## LiBaN (P42/mmc, #131)
r2SCAN+rVV10 results
E_f: -0.5 eV per atom

## Na3Li3Lu4O9 (Cm, #8)
HSE06, of the electrons alone, at long wavelengths results
Δn: 0.138
refraction index: 1.763

## Nb3TeIBr3Cl3 (P-3m1, #164)
r2SCAN+rVV10 results
D_calc: 4.97 g/cm3
decomposition energy (negative if stable): -6 meV atom⁻¹
cohesive energy per atom: 4.20 eV per atom

## Mg6NbO8 (Pmma, #51)
r2SCAN results
D_calc: 3.99 g/cm3
cohesive energy per atom: 5.53 eV per atom

## La2Al2TeSe5 (Amm2)
r2SCAN+D4 results
remark: without LO-TO splitting
highest phonon wavenumber at q = 0 (without LO–TO splitting): 333 cm^-1

## MgHg3As16 (P1)
r2SCAN results
shear modulus: 17 GPa
elastic modulus: 44 GPa

## Ba2Ge2Te5 (Pna21, #33)
HSE06 with spin-orbit coupling where it matters, at 300 K results
n-type DOS effective mass m_d* at the HSE06 level: 0.70 mₑ

## ZrWRe2N6 (Cmcm, #63), temperature: 300
r2SCAN results
κ_ph ∥ c (300 K, BTE, r2SCAN): 10.46 W m⁻¹ K⁻¹

## BaCaMgTe3 (Cmcm, #63)
r2SCAN with the gap of HSE06, with independent particles results
film k at 532 nm: 0.00
optical constant n of the film at a wavelength of 532 nm: 2.66

## Mo3Si (I-42m, #121)
r2SCAN results
average volume per atom: 15 Å³/atom
expt.: Mo3Si (Pm-3n): volume = 14.61 Å³/atom (diffraction)

## Zn2GaO2N (P3m1)
HSE06 results
E_f: -1.2 eV per atom

## Ga2SbAs (Pmn21, #31)
r2SCAN+rVV10 results
bulk elastic modulus: 64 GPa

## tetragonal CeC2
r2SCAN results
largest site-resolved magnetic moment: 0.73 μB
volume magnetization μ_0M: 0.00 T
absolute value of the spin polarization at E_F: 0.00 %
energy by which FM order is favored over the best competing order: -9 meV per magnetic atom
expt.: ordered moment = 1.74 μB (tetragonal, for Ce, 4.2 K)

## PaMn2 (Fd-3m, #227)
r2SCAN results
bulk elastic modulus: 87 GPa

## AgZn2Ga (P-6m2, #187)
r2SCAN+rVV10 results
average volume per atom: 16 Å³/atom

## PtSnS4 (R-3m)
TASK results
theoretical min. direct gap minus E_g (TASK mGGA): 0.49 eV

## In4TeSe2 (Pnnm, #58)
HSE06 results
theoretical band-gap energy: 0.3 eV

## KNa3C18F2 (P6/mmm)
r2SCAN results
E_f: -0.4 eV per atom

## ZnBe2O3 (Cmc21, #36), temperature: 300
Boltzmann equation in r2SCAN results
r²SCAN-calculated mean κ_ph at 300 K: 32.3 W m⁻¹ K⁻¹
worst-direction phonon thermal conductivity k_ph at 300 K (Boltzmann transport, r2SCAN): 29.80 W m⁻¹ K⁻¹
anisotropy factor κ_lat(max)/κ_lat(min) at T = 300 K from the BTE with the r2SCAN meta-GGA: 1.16
mean relative phonon linewidth at 300 K (BTE, r2SCAN): 0.77 %
relative coherence contribution to the lattice thermal conductivity at 300 K (BTE, r2SCAN): 1.17 %

## NiO2 (Fd-3m, #227), (210) face, no spin
r2SCAN+U results
surface energy σ: 1.9 J/m²

## LiNiAl2 (Fm-3m, #225), (210) face, no spin
r2SCAN results
surface energy σ: 1.5 J/m²

## Mg2BC (R3m)
r2SCAN results
E_f: 0.1 eV per atom

## Ta3CN (R3m, #160)
PBEsol results
D_calc: 15.32 g/cm3
decomposition energy (negative if stable): 103 meV atom⁻¹
total DOS at the Fermi energy: 0.44 per eV per atom

## NaInTe2 (I4/mcm, #140)
r2SCAN+rVV10 results
theoretical lowest direct bandgap: 1.12 eV

## Al2WN4 (R-3, #148), (10-10) face
r2SCAN results
surface energy σ: 1.8 J/m²

## AgNbO3 (R3c, #161)
LAK results
net magnetic moment μ: 0.0 μB per atom

## CuAuBe2 (Fm-3m, #225), (111) face
r2SCAN results
surface energy σ: 1.6 J/m²

## ZnTe (F-43m), temperature: 300
HSE06 results
lattice part of the thermal conductivity parallel to c at 300 K (Boltzmann transport theory, HSE06 hybrid DFT): 17.35 W m⁻¹ K⁻¹
relative increase in HSE06 κ_ph at T = 300 K with all elements monoisotopic: 3.8 %
expt.: thermal conductivity = 0.18 W/(cm K) (300 K, lattice part)

## NdPt2B2C (I4/mmm, #139)
r2SCAN results
shear modulus: 87 GPa
elastic modulus: 230 GPa

## In11S16 (R-3m, #166)
isotropic Eliashberg theory in r2SCAN results
T_c (isotropic Migdal–Eliashberg): 0.0 K

## BiNbO4 (C2/c)
HSE06, on the structure from r2SCAN+rVV10 results
ε_∞ (HSE06): 5.78

## RbCuTeS3 (P213, #198)
r2SCAN+rVV10 results
average volume per atom: 30 Å³/atom